Calculated properties

1. rock-salt SrS (space group Fm-3m), +3% uniaxial strain along [001]: WC calculated smallest direct gap 2.899 eV; vs lab value: unstrained SrS (NaCl structure, Fm-3m): smallest direct gap 4.83 eV (2 K, at X)
2. W2MoSi6 (space group C222): HSE06 calculated smallest direct gap 1.003 eV
3. NaBiS2 (space group Fdd2): HSE06@PBE calculated smallest direct gap 1.440 eV; vs lab value: NaBiS2 (alloy, Fm-3m): band gap 1.4 eV (nanostructure, optical absorption)
4. Y₂ScInN₄ (space group R3m): HSE03 calculated smallest direct gap 2.332 eV
5. GaAlO₃ (space group R3̄): PBE0@PBE calculated smallest direct gap 6.277 eV; vs lab value: GaAlO3 (alloy, R-3c): band gap 6.45 eV (film, XPS energy-loss onset)
6. SnSe₂ (space group Fd3̄m): PBE calculated smallest direct gap 0.437 eV; vs lab value: SnSe2 (CdI2 type, P-3m1): smallest direct gap 1.62 eV (single crystal, 300 K, forbidden direct transitions, optical absorption edge)
7. Y2O3 (space group P-421c): HSE06@PBE calculated smallest direct gap 5.000 eV; vs lab value: Y2O3 (Ia-3): band gap 5.6 eV (approximate value)
8. Hf₂ZrSnO₈ (space group Pmm2): PBEsol calculated smallest direct gap 2.571 eV